Simulation summary

- FeSi-type RuSi, (0 0 1) surface, 9.4 Å film: SCAN work function 4.65 eV
- titanium vanadium carbide TiVC₂ [R-3m], (10-10) surface, 3.5 Å film: MACE-MPA-0 (machine-learned potential) surface energy 2.84 J/m2
- stannite Cu₂CdGeSe₄ [I-42m], neutral point defect Cu_Ge, 32-atom cell, from the pure elements: PET-OMat-S (machine-learned potential) formation energy 0.97 eV
- WCrAl10 [P312], Ga substituting for Al (site 2 of 5), 1 in 30: DFT (PBE) substitution energy 0.41 eV
- seifertite (SiO₂): HSE06@PBE calculated widest gap near the Fermi level 7.312 eV, calculated gap between filled and empty levels 7.312 eV; vs lab value: SiO2 (phase not stated): band gap = 8.8 eV (approximate value)
- B1 HfC, (0 0 1) surface, 7.0 Å film: DFT (PBEsol) (remark: doubtful: it includes the strain energy of another functional's geometry) surface energy 2.03 J/m2; vs lab value: HfC (phase not stated): mean surface energy = 2.13 J/m² (1723 K, multiphase equilibrium)
- In₂Al₂N₃P [Pmm2], point defect Pb_Al (next to 2 N), 1 in 8: SevenNet-0 (machine-learned potential) (remark: doubtful: it relaxed to a cell whose proportions differ from the given one's by over 8%) substitution energy 2.51 eV
- tantalum palladium selenide Ta₂PdSe₆ [C2/m]: PBE+D3(BJ) lattice constant a 12.29 Å, lattice constant b 3.355 Å, lattice constant c 10.35 Å, density 8.134 g/cm³, mean distance to the nearest neighbour 2.533 Å, β of the conventional cell 115.7 °; vs lab value: a = 12.418, b = 3.369, c = 10.395 Å (layered monoclinic, single crystal, 100 K, synchrotron single-crystal XRD, on the paper's own axes)
- magnesium zinc oxide Mg₂ZnO₃ [P-3m1], (11-20) surface, 9.0 Å film: PBE+U electron affinity 3.21 eV
- AuBr [P42/ncm], sheet, 3 layers: hybrid DFT (HSE06) calculated smallest direct gap 2.611 eV
- Ta2VSi6 [C222], (001) surface, 19.6 Å film: vdW-DF (remark: doubtful: it includes the strain energy of another functional's geometry) surface energy 2.16 J/m2
- titanium indium oxide TiInO₃ [R3c]: MACE-MPA-0 (machine-learned potential) formation energy -2.32 eV/atom
- intermetallic PdAu [R-3m], (10-10) surface, 4.1 Å film: DFT (PBE) work function 5.34 eV
- hexagonal GeO₂: DFT (PBEsol) volume 13.6 Å³/atom; vs lab value: volume = 13.53 Å³/atom (diffraction)
- CdHgS2, (11-20) film, about 8 Å thick ({110} on the underlying cubic axes), with Se for the outermost S: DFT (PBE) calculated band gap 1.00 eV
- iridium germanide IrGe [Pnma], (0 0 1) surface, 9.4 Å film: DFT (PBEsol) work function 4.64 eV
- HfTiZr2O8 [C222], Sb substituting for Zr, 1 in 6: DFT (LDA) net spin moment of the cell 0.907 μB, largest spin moment on one atom 0.163 μB
- WTaO4 [P-421m], (100) surface, 9.9 Å film: SevenNet-l3i5 (machine-learned potential) surface energy 1.11 J/m2
- iron oxide Fe₂O₃ [R-3c], (0001) surface, 4.4 Å film: DFT (PBEsol) (remark: doubtful) surface energy 1.19 J/m2; vs lab value: Fe2O3 (haematite, R-3c): mean surface energy = 1.357 J/m² (surface free energy in vacuo)
- Ga4AlPAs4 [I-4m2], (100) surface, 8.0 Å film: PBE+D3 ionization energy 4.96 eV
- wurtzite Si₀.₅Ge₀.₅ [P6₃mc], (10-10) surface, 6.8 Å film, hydrogen-capped: DFT (PBE) distance between the film's outermost nuclei other than H 4.473 Å, shortest distance between two atoms other than H 2.407 Å
- D022 VAl₃, (1 0 0) surface, 5.7 Å film: DFT (PBEsol) net magnetic moment 0.11 μB/atom
- Zn₆S₅Se [Cm], neutral point defect Se_S (site 2 of 5), 24-atom cell, from the pure elements: PET-MAD-S 1.6 (machine-learned potential) formation energy 0.35 eV
- GeSi₃C₃Sn [P3m1], neutral point defect v_Si (site 1 of 3), 32-atom cell: DFT (r2SCAN) density of states within about 0.4 eV of the Fermi level 0.161 states/eV per atom
- intermetallic MgAg₂ [Immm], point defect Cu_Mg, 1 in 9: DFT (LDA) density of states within about 0.4 eV of the Fermi level 0.279 states/eV per atom
- Mo [Im-3m], (110) surface, 17.9 Å film: DFT (PBE) density of states within about 0.2 eV of the Fermi level 0.780 states/eV per atom
- barium calcium lead oxide BaCa₂PbO [P4/mmm]: DFT (PBE) bulk modulus 43 GPa
- millerite (NiS), point defect Cl_S, 16.7% Cl: r2SCAN+rVV10 density of states within about 0.4 eV of the Fermi level 0.632 states/eV per atom
- HfZrSe4 [C2/m], sheet, 2 layers: DFT (LDA) electron affinity 5.44 eV
- corundum-type In₂O₃ [R-3c]: PBE0@PBE calculated band gap 3.18 eV; vs lab value: band gap = 3.0 eV (corundum type, approximate)
- C15 ZrV₂, point defect W_Zr, 1 in 8: DFT (PBE) (remark: doubtful) density of states within about 0.4 eV of the Fermi level 1.605 states/eV per atom
- potassium tantalum niobium oxide K₃TaNb₂O₉ [P4mm], neutral point defect v_Nb (site 2 of 2), 30-atom cell, from the pure elements: DFT (PBEsol) formation energy 17.36 eV